DFT results

With PBEsol, we obtain for Hg3Cd2Te5 (I-4m2, no. 119) a bulk modulus B of 42 GPa.
Calculations on Al6AgPtRu2 (Amm2, no. 38) with r²SCAN yield a crystal density of 7.761 g/cm^3, an avg. NN distance r_NN of 2.590 Å, an a of 4.479 Å, a b-axis lattice constant of 4.479 Å, a cell parameter along the c axis of 14.23 Å and an average of the 14 shortest interatomic distances from the Pt site of 2.855 Å.
Calculations on AtIBr2 (Cmc2_1, no. 36) with LDA yield a calculated E_gap of 0.18 eV.
Calculations on Sn3La6S2 (I4/mmm, no. 139) with HSE06 (remark: doubtful: it includes the strain energy of another functional's geometry) yield an E_f of -1.21 eV per atom.
With HSE06+D3, we obtain for C2H4P4 (Cc) (at 1.5 GPa) a calculated E_gap of 2.22 eV.
With PET-OMat-S (machine-learned potential), we obtain for LiBSe2 (I-42d, no. 122) a V/N of 18.1 A^3/atom.
Calculations on ZnAu2LaGe (P4/nmm, no. 129) with mBEEF (remark: doubtful) yield a density of states within about 0.2 eV of the Fermi energy of 0.521 states/eV per atom.
With Stillinger-Weber (force field), we obtain for Hg2Cd5Se7 (R3m, no. 160) an elastic constant C44 of 24.70 GPa, a ν (Hill average) of 0.281, a longitudinal wave velocity of the polycrystalline aggregate of 3.716 km s⁻¹, a polycrystalline transverse sound velocity of 2.052 km s⁻¹ and a Debye temperature (elastic) of 224.7 K.
With PET-OMat-S (machine-learned potential), we obtain for MnScCsBr6 (P312, no. 149) (remark: without LO-TO splitting) a highest Γ-point phonon frequency of 249 cm^-1.
Calculations on PdNi2Sn (P4/mmm) with HSE06 (remark: doubtful: it includes the strain energy of another functional's geometry) yield an E_f of -0.31 eV per atom.
Calculations on cubic zirconia (Fm-3m, no. 225) with SCAN+rVV10 yield a V/N of 10.9 A^3/atom. Measurements on it find a volume of 10.99 Å³/atom (diffraction).
With PBEsol, we obtain for Ag2Ge4O9 (Pca21) a Hill shear modulus of 30.20 GPa, a VRH Young's modulus of 81.20 GPa, a ν (Hill average) of 0.344, a longitudinal wave velocity of the polycrystalline aggregate of 4.634 km s⁻¹ and a polycrystalline transverse sound velocity of 2.258 km s⁻¹.
With PBEsol, we obtain for GaTlLi2Se4 (Ama2, no. 40) a crystal density of 5.054 g/cm^3, an avg. NN distance r_NN of 2.442 Å, an a of 8.417 Å, a b-axis lattice constant of 8.319 Å and a cell parameter along the c axis of 11.34 Å.
Calculations on RuPt (P4/mmm) (+2.25% shear strain between [001] and [100]) with GW (G₀W₀@PBE) yield a density of states within about 0.2 eV of the Fermi energy of 1.371 states/eV per atom and an average Fermi velocity of 4.670 10⁵ m/s.
With PET-OMat-S (machine-learned potential), we obtain for FeCo2Rh (Pnma) a lowest Γ-point phonon frequency excluding acoustic modes (imaginary reported as negative) of 73.74 cm^-1.
With BEEF-vdW, we obtain for CoAgCu3 (R3m) a density of states within about 0.2 eV of the Fermi energy of 0.553 states/eV per atom, a spin polarization around the Fermi energy of -45.88 % and a highest spin moment of any atom of 1.723 Bohr magnetons.
Calculations on ZnRh2Np2 (P4/mbm, no. 127) with PET-OMat-S (machine-learned potential) yield a V/N of 19.9 A^3/atom.
Calculations on SO2 (sulfur dioxide) (P2_1, no. 4) with r2SCAN+D3(BJ) yield a calculated E_gap of 2.74 eV.
With MACE-MPA-0 (machine-learned potential), we obtain for Ru6CoCu (Pm-3) an E_f of 0.45 eV per atom.
With HSE06+D3, we obtain for CH4N2Se (Pmc2_1, no. 26) (at 3 GPa) a V/N of 9.9 A^3/atom.
Calculations on InSbS2 (R3m) with HSEsol yield a calculated minimum direct band gap of 0.850 eV.
With PBEsol, we obtain for Ga3In3PAs5 (R3, no. 146) (+1% uniaxial strain along [0001], other dimensions held) a total energy per atom referenced to zero strain of 0.954 meV/atom and a σ (uniaxial, tension positive) of 1.308 GPa.
With HSE03, we obtain for RbHg4Bi3 (P4/mmm) a calculated E_gap of 0.00 eV.
With AM05, we obtain for MnSn2 (manganese distannide) (I4/mcm, no. 140) (spins parallel) a density of states within about 0.4 eV of the Fermi energy of 0.626 states/eV per atom, a spin polarization around the Fermi energy of -26.60 % and a highest spin moment of any atom of 2.126 Bohr magnetons. Experimentally, MnSn2 (tetragonal, I4/mcm) has an ordered moment of 2.33 μB (for Mn, 4.2 K).
With PBEsol, we obtain for Al5Cu2NiIr2 (Cm, no. 8) (-3% biaxial strain in the (010) plane) a density of states within about 0.2 eV of the Fermi energy of 0.378 states/eV per atom, a total energy per atom referenced to zero strain of 26.25 meV/atom and a mean in-plane stress σ_∥ (positive = tensile) of -10.58 GPa.
With optB88-vdW, we obtain for Al6IrNiPt2 (P3m1, no. 156) a calculated E_gap of 0.00 eV.
With RS-DDH, we obtain for brookite titanium dioxide a calculated minimum direct band gap of 3.692 eV. In the lab, it shows a band gap of 3.2 eV (brookite, approximate).
Calculations on In2Te3 (indium(III) telluride) (Cmc2_1, no. 36) (+1% biaxial strain in the (001) plane, other dimensions held) with HSE06+D3 yield a calculated minimum direct band gap of 1.016 eV. As measured, unstrained In2Te3 (F-43m) has a smallest direct gap of 1.14 eV (298 K).
Calculations on Ni4SnSb (P4mm) with HSE06 (remark: without LO-TO splitting) yield a highest Γ-point phonon frequency of 243 cm^-1.
With PBEsol, we obtain for AuCsSe2 (P4/mbm, no. 127) an orientationally averaged effective hole mass (harmonic average) of 0.949 m_e.
Calculations on Al2PAs (R3m, no. 160) with LDA (remark: without LO-TO splitting) yield a highest Γ-point phonon frequency of 423 cm^-1.
Calculations on MgCoIrSn (F-43m) (+3% biaxial strain in the (110) plane, other dimensions held) with vdW-DF-cx yield a density of states within about 0.2 eV of the Fermi energy of 0.502 states/eV per atom, an average Fermi velocity of 3.911 10⁵ m/s, a spin polarization around the Fermi energy of 39.77 % and a highest spin moment of any atom of 0.411 Bohr magnetons.